C4H6BCrF5N2 (C2/c): calculated and measured properties

Volume. Calculations give 10.72 Å³/atom with r²SCAN+rVV10. In the lab it is 12.16 Å³/atom (300 K, diffraction).